First-principles data

Within r2SCAN, triclinic Li6O6Re (space group P-1) is found to have a formation energy of -2.07 eV/atom.
tetragonal CuNaTe (space group P4/nmm) was studied in r2SCAN+rVV10, where its formation energy equals -0.57 eV/atom.
Within r2SCAN, tetragonal Mn2NaSbSe (space group I4_1md) is found to have a formation energy of -0.68 eV/atom.
Within r2SCAN+U+rVV10, monoclinic Cl7MoV2 (space group C2/m) is found to have a formation energy of -1.42 eV/atom.
Within r2SCAN+U, monoclinic FeMnNa2O4 (space group P2/m) is found to have a formation energy of -1.90 eV/atom.
Within PBE, perovskite SrIrO3 (space group Pnma) is found to have a formation energy of -1.58 eV/atom.
Within r2SCAN+rVV10, GdGaCl (space group P-3m1) is found to have a formation energy of -1.61 eV/atom.
C14 Os2Y was studied in r2SCAN, where its formation energy equals -0.33 eV/atom. As measured, it has a formation enthalpy of -74.4 kJ/mol (powder, direct synthesis calorimetry at 1473 K).
rhombohedral As2CdK4 (space group R-3m) was studied in r2SCAN, where its formation energy equals -0.55 eV/atom.
Within r2SCAN, tetragonal CaHO2V (space group P4/mmm) is found to have a formation energy of -2.25 eV/atom.
tetragonal Br2Li5N (space group P4/mmm) was studied in r2SCAN+rVV10, where its formation energy equals -0.97 eV/atom.
Within r2SCAN+U, tetragonal Br2OV2 (space group I4/mmm) is found to have a formation energy of -1.39 eV/atom.
orthorhombic Br2N8Rb4 (space group Amm2) was studied in r2SCAN+rVV10, where its formation energy equals -0.64 eV/atom.
orthorhombic Ca2N3Re (space group Cmc2_1) was studied in PBE, where its formation energy equals -0.71 eV/atom.
Within r2SCAN+U, triclinic CrO5PbSi (space group P-1) is found to have a formation energy of -2.27 eV/atom.
NaMo2O4 (space group P-1) was studied in r2SCAN+U, where its formation energy equals -1.92 eV/atom.
Within r2SCANh, hexagonal BeKNbO4 (space group P6_3) is found to have a formation energy of -2.74 eV/atom.
Within r2SCAN, rhombohedral Mo6PaS8 (space group R-3) is found to have a formation energy of -1.02 eV/atom.
Within r2SCAN, orthorhombic Br3C8Gd8 (space group Pmm2) is found to have a formation energy of -0.78 eV/atom.
Within r2SCAN+rVV10, rhombohedral CuP2S6Tl (space group R3) is found to have a formation energy of -0.30 eV/atom.
tetragonal LaOs2Si2 (space group I4/mmm) was studied in r2SCAN, where its formation energy equals -0.48 eV/atom.
Within r2SCAN+rVV10, monoclinic CsF3Tl (space group C2/m) is found to have a formation energy of -2.48 eV/atom.
Within r2SCAN, cubic AlLi2Pt (space group F-43m) is found to have a formation energy of -0.73 eV/atom.
Within r2SCAN+rVV10, tetragonal Br2CuTl (space group I-42d) is found to have a formation energy of -0.61 eV/atom.